How well do first-principles methods describe C10H28Cl2N2O2S2 (P-1)?

Volume
- calculated, r2SCAN+rVV10: 8.88 Å³/atom
- lab: 9.51 Å³/atom (296 K, diffraction)